First-principles data

cubic Ba2ScRuO6 in #225 by HSEsol (remark: not the ground state) -> largest atomic spin magnetic moment 1.780 μ_B; vs expt.: ordered moment 2.04 μB (for Ru, 3 K, neutron powder diffraction)